[HSE06@PBE] B1 ZnO, pressure: 3 GPa: calculated band gap Eg = 2.8 eV; vs experiment: ZnO (P63mc) at ambient pressure: band gap 3.2 eV (300 K)
[PBE0@PBE] tetragonal BeZnSe₂ (space group #115): calculated band gap Eg = 4.2 eV
[HSE06] rock-salt BaS, ε_biax = -2.4% in the (110) plane, all other strains zero: calculated band gap Eg = 3.0 eV; vs experiment: unstrained BaS (rock salt, Fm-3m): band gap 3.8 eV (indirect)
[revPBE+D3] Föppl-structure LiO: calculated band gap Eg = 2.1 eV; vs experiment: optical gap 3.0 eV (powder, 295 K, UV/Vis diffuse reflectance)
[HSE06@PBE] trigonal SiS₂ (space group #154): calculated band gap Eg = 3.3 eV
[BLYP] tetragonal GaAlSb₂ (space group #115): calculated band gap Eg = 0.5 eV
[mBJ] ZrO2 (space group P42/nmc): calculated band gap Eg = 5.0 eV; vs experiment: band gap 5.8 eV (tetragonal)
[PBE] rock-salt TiC (space group Fm-3m), +1.6% biaxial strain in the (110) plane: calculated band gap Eg = 0.0 eV